{"formula": "Hg3Zn3SSe5", "sg": "P3m1", "case": "+3.6% biaxial strain in the (0001) plane", "xc": "r²SCAN", "average volume per atom [Å^3/atom]": 26.7}
{"formula": "triclinic AlCu₂InS₂Se₂", "sg": "#1", "case": "at 1.5 GPa", "xc": "PET-OMAD-S+D3(BJ) (machine-learned potential)", "average volume per atom [Å^3/atom]": 19.9}
{"formula": "trigonal Al₃B₂GaN₆", "sg": "#156", "xc": "r²SCAN", "average volume per atom [Å^3/atom]": 9.1}
{"formula": "hexagonal Co₂Si", "sg": "#189", "xc": "GGA-PBEsol", "average volume per atom [Å^3/atom]": 10.4, "lab value": "Co2Si (Pnma): volume 10.89 Å³/atom (diffraction)"}
{"formula": "monoclinic AuLa₃O₆", "sg": "#10", "xc": "SevenNet-0+D3(BJ) (machine-learned potential)", "average volume per atom [Å^3/atom]": 15.4}
{"formula": "CaPb2Hf3O9", "sg": "Cmmm", "xc": "GGA-PBEsol", "average volume per atom [Å^3/atom]": 13.7}
{"formula": "PtV2S6", "sg": "C2/m", "case": "-1% uniaxial strain along [010]", "xc": "r2SCAN+D3(BJ)", "average volume per atom [Å^3/atom]": 17.3}
{"formula": "orthorhombic Br₃Y", "sg": "#59", "xc": "SevenNet-l3i5 (machine-learned potential)", "average volume per atom [Å^3/atom]": 39.6}